hexagonal Tb₂O₃ by r2SCAN -> mean atomic volume 14 Å3/atom [observed: Tb2O3 (C2/m): volume 14.19 Å³/atom (diffraction)]